{"compound": "Ta2NbSiC4", "space_group": "P3m1", "method": "DFT-r2SCAN", "calculated Eg [eV]": 0.00}
{"compound": "tetragonal CHN", "space_group": "I4mm", "system": "under 1 GPa pressure", "method": "rev-vdW-DF2", "calculated Eg [eV]": 6.27}
{"compound": "LiNbOsSn", "space_group": "F-43m", "method": "PET-OMAD-S (machine-learned potential)", "atomic volume [Å³ per atom]": 15.6}
{"compound": "PbSiCSn", "space_group": "Pmm2", "method": "DFT-r2SCAN", "mass density [g/cm³]": 7.029, "average nearest-neighbor distance [Å]": 2.379, "a-axis lattice constant [Å]": 3.310, "cell length b [Å]": 3.518, "lattice parameter c [Å]": 14.85, "⟨d⟩ from the Pb site to its 4 NNs [Å]": 3.006}
{"compound": "MgTe", "space_group": "P42/mnm", "system": "-1% uniaxial strain along [100]", "method": "RS-DDH", "onset of the high-absorption region (α ≥ 10/μm) [eV]": 4.349, "reflectance at 589 nm [%]": 15.30, "589 nm refractive index": 2.285, "589 nm extinction coefficient": 0.000, "193 nm refractive index": 2.249, "193 nm extinction coefficient": 2.155}
{"compound": "Mo", "system": "+2.4% axial strain in the [001] direction", "method": "WC", "near-Fermi-level density of states (DOS, window half-width ≈ 0.2 eV) [states/eV per atom]": 0.640, "average electron speed at the Fermi level [10⁵ m/s]": 7.721}
{"compound": "AgNiF4", "space_group": "P2_1/c", "system": "up-up-down-down magnetic structure", "method": "PBEsol+U", "near-Fermi-level density of states (DOS, window half-width ≈ 0.4 eV) [states/eV per atom]": 0.393, "largest atomic spin magnetic moment [μ_B]": 1.849}
{"compound": "SnS2O6", "space_group": "P-3m1", "method": "SevenNet-l3i5+D3(BJ) (machine-learned potential)", "remark": "without LO-TO splitting", "highest optical phonon frequency at Γ [cm-1]": 1029}
{"compound": "BaSrPt2O6", "space_group": "P3m1", "method": "rev-vdW-DF2", "directional harmonic mean hole mass ⟨1/mh*⟩⁻¹ [mₑ]": 2.359}
{"compound": "KAlSeS", "space_group": "C2", "method": "DFT (LDA)", "calculated Eg [eV]": 2.60}
{"compound": "Lu2AsO2", "space_group": "I4/mmm", "method": "DFT-r2SCAN", "atomic volume [Å³ per atom]": 17.0}
{"compound": "C12H10P2Te2", "space_group": "P1", "system": "under 4 GPa pressure", "method": "r2SCAN+D3(BJ)", "directional harmonic mean hole mass ⟨1/mh*⟩⁻¹ [mₑ]": 0.784}
{"compound": "TiFe3Al2", "space_group": "P4/mmm", "method": "DFT-PBEsol", "a-axis lattice constant [Å]": 2.892, "lattice parameter c [Å]": 8.572, "mass density [g/cm³]": 6.238, "average nearest-neighbor distance [Å]": 2.488}
{"compound": "Ca3GeO", "space_group": "Imma", "system": "+2% axial strain in the [100] direction", "method": "DFT-r2SCAN", "calculated lowest direct bandgap [eV]": 0.323, "experiment": "unstrained Ca3GeO (Imma): band gap = 0.8 eV (powder, diffuse reflectance)"}
{"compound": "Cs3TaSe4", "space_group": "I-42m", "system": "under 1.5 GPa pressure", "method": "PET-OMat-S (machine-learned potential)", "atomic volume [Å³ per atom]": 47.2}
{"compound": "AgCo4", "space_group": "I4/m", "method": "DFT-PBEsol", "near-Fermi-level density of states (DOS, window half-width ≈ 0.2 eV) [states/eV per atom]": 0.965, "spin polarization near the Fermi level [%]": -68.02, "largest atomic spin magnetic moment [μ_B]": 1.643, "E_MCA (positive: easy axis, negative: easy plane) [meV/atom]": 0.038, "uniaxial magnetocrystalline anisotropy constant Ku (positive for easy axis) [MJ/m³]": 0.528, "mL (most magnetic element) [μ_B]": 0.081}